DFT results

[r²SCAN] MgAl6P6Te (space group P63): mass density = 2.69 g/cm³, E_coh = 3.99 eV/atom
[HSE06] α-AgF2 (space group Pbca): E_g (HSE06) = 2.58 eV [experiment: band gap 2.2 eV (alpha-AgF2, ceramic, spectroscopic ellipsometry)]
[PBE] RbFe2O3(OH) (space group Ama2): mass density = 3.55 g/cm³, signed distance to the hull of all other phases (positive above) = -5 meV/atom, E_coh = 4.52 eV/atom
[r2SCAN+U] Cs2CrCl6 (space group I4/mmm): formation energy per atom = -1.7 eV/atom
[r2SCAN+U] Cs3Fe2F9 (space group P63/mmc) (remark: the magnetic order is undecided): maximum local magnetic moment = 3.97 μ_B, saturation magnetization = 0.42 T, min(E_non-FM) − E_FM = 0.0 meV per magnetic atom
[r²SCAN] BaIn2Se4 (space group P4/nbm), gap: HSE06, wavelength: 589, thickness: 500: calculated Kane energy parameter of the lowest vertical band-to-band transition = 0.00 eV
[r2SCAN+rVV10] RbVF3 (space group P63/mmc): volume per atom = 16 Å3/atom [experiment: RbVF3 (Pm-3m): volume 14.63 Å³/atom (diffraction)]
[r2SCAN+rVV10] BaHfTe3 (space group Pnma): magnetic moment = 0.0 μ_B/atom